DFT results

DFT (LDA) gives marcasite-type OsP2 (Pnnm) a V/N of 14.4 Å3/atom. When it is measured, the volume is 14.45 Å³/atom (120 K, diffraction).

MACE-MPA-0 (machine-learned potential) gives α-GeTe (R3m) (+2% biaxial strain in the (0001) plane) an E(ε) − E(0) of 4.850 meV atom⁻¹ and an avg. in-plane stress (+ = tension) of 1.361 GPa.

HSE06@PBE gives rutile-type MgH2 (under 2.5 GPa pressure) a calculated electronic band gap of 4.85 eV.

PBEsol+D3 predicts that rutile SnO2 (-2% (001) biaxial strain) has an E(ε) − E(0) of 8.499 meV atom⁻¹ and an avg. in-plane stress (+ = tension) of -5.684 GPa.

DFT-PBE gives ordered Zr0.5Ti1.5N (#38) a DOS near E_F (about ±0.2 eV) of 0.510 states/eV per atom.

optB88-vdW predicts that Ti3CN2 (#139) (remark: doubtful: it includes the strain energy of another functional's geometry) has a ΔH_f of -1.71 eV atom⁻¹.

DFT-PBEsol predicts that WMoIrPt (#25) has a ΔH_f of -0.34 eV atom⁻¹.

DFT-PBEsol predicts that D022 NbAl3 (I4/mmm) (+2% uniaxial strain along [110], other dimensions held) (remark: doubtful) has a total EPC strength λ of 0.074 and an electron mean free path at 300 K of 40.50 nm.

DFT-PBEsol gives CsAu (#221) (uniaxially strained by -1.2% along [001]) (remark: doubtful) an effective mass of electrons of 0.22 m_0.

DFT-PBEsol predicts that Li2RhAl (#216) has a K_0 of 88 GPa.

DFT-PBEsol predicts that GaB2N2P (#119) (+1.2% (001) biaxial strain) has an aggregate compressional wave velocity V_P of 9.807 km s⁻¹, a transverse wave speed c_T in a polycrystalline solid of 6.084 km s⁻¹ and a Debye temperature derived from elastic moduli of 936.4 K.

DFT-PBEsol gives CaNi2Si2 (I4/mmm) a K_0 of 115 GPa.